Computed values

[DFT-r2SCAN] ZrTiHf2C2N2 in P4/mmm: DOS near E_F (about ±0.4 eV) = 0.247 states/eV per atom
[DFT (LDA)] In4Sb3As in P-43m (remark: doubtful): maximum zone-centre vibrational frequency of the computational cell = 195.0 cm⁻¹
[PBE+D3] monoclinic In2Ga2AlAs3P2 in Cm: formation energy = -0.35 eV per atom
[DFT-PBE] hexagonal diamond silicon in P63/mmc, (10-10) slab, slab thickness 16.6 Å, H-passivated: theoretical band gap = 0.70 eV; vs lab value: bulk Si (4-layer polytype, P63/mmc): band gap 1.2 eV (optical transmission)
[DFT-PBE] Al2CS in R3m: DOS near E_F (about ±0.2 eV) = 0.133 states/eV per atom
[DFT-r2SCAN] orthorhombic Ge5Si in Imm2, (010) slab, slab thickness 6.1 Å, H-passivated: E_vac − E_CBM = 3.17 eV
[DFT-r2SCAN] CuCrSe2 in R3m, (11-20) surface, 7.4 Å film: work function = 5.00 eV
[DFT-PBEsol] triclinic Te2Se7 in P1: a-axis lattice constant = 6.668 Å, unit cell dimension b = 6.701 Å, length of lattice vector c = 6.749 Å